Computed values

[PET-MAD-S 1.6 (machine-learned potential)] barium silver bromide (BaAgBr6) in #166 (remark: without LO-TO splitting): highest zone-center phonon = 180 cm-1
[HSE06+D3(BJ)] PdNO2F6 in #65, external pressure of 1.5 GPa (remark: without LO-TO splitting): highest zone-center phonon = 2519 cm-1
[PET-MAD-S 1.6 (machine-learned potential)] BaZnSnSi2 in I-4m2 (remark: without LO-TO splitting): highest zone-center phonon = 309 cm-1
[SevenNet-0 (machine-learned potential)] ordered YSb0.2P0.8 in #71, applied [010]–[001] shear of +4.5% (remark: without LO-TO splitting): highest zone-center phonon = 293 cm-1
[PET-OMat-S (machine-learned potential)] intermetallic Ru2CuAl3 in #123 (remark: without LO-TO splitting): highest zone-center phonon = 383 cm-1
[DFT-r2SCAN] lanthanum manganese silicide (LaMnSi3) in #107 (remark: without LO-TO splitting): highest zone-center phonon = 395 cm-1
[DFT-r2SCAN] ordered In2CS0.5Se0.5 in #82 (remark: without LO-TO splitting): highest zone-center phonon = 619 cm-1
[DFT-r2SCAN] nickel platinum arsenide (NiPtAs2) in #164 (remark: without LO-TO splitting): highest zone-center phonon = 247 cm-1
[r2SCAN+D3(BJ)-ATM] lanthanum scandium oxide (LaSc3O6) in #146 (remark: without LO-TO splitting): highest zone-center phonon = 674 cm-1
[PET-OMAD-S+D3(BJ) (machine-learned potential)] ordered ZnGe0.5Si0.5Sb2 in #82 (remark: without LO-TO splitting): highest zone-center phonon = 343 cm-1
[SOGGA] calcium copper oxide (CaCuO2) in #123, +3% equibiaxial strain in (100) (remark: without LO-TO splitting): highest zone-center phonon = 657 cm-1 [observed: CaCuO2 (infinite-layer, P4/mmm): highest zone-centre phonon = 573 cm⁻¹ (film, 300 K, infrared reflectivity)]
[MACE-MPA-0 (machine-learned potential)] intermetallic Ti3Pd5 in #123, +3% equibiaxial strain in (001) (remark: without LO-TO splitting): highest zone-center phonon = 222 cm-1
[DFT-PBEsol] ordered Cs0.5Na0.5InO in #8 (remark: without LO-TO splitting): highest zone-center phonon = 394 cm-1
[DFT-HSE06] Rb3TeF in #221, +3% biaxial (001) strain at constant perpendicular cell length (remark: without LO-TO splitting): highest zone-center phonon = 176 cm-1
[HSE12] intermetallic ScPtCuIn in #216, with the lattice vectors of ScPtPdIn (remark: without LO-TO splitting): highest zone-center phonon = 221 cm-1
[PET-OMAD-S (machine-learned potential)] cesium silver bromide (CsAgBr2) in #166 (remark: without LO-TO splitting): highest zone-center phonon = 120 cm-1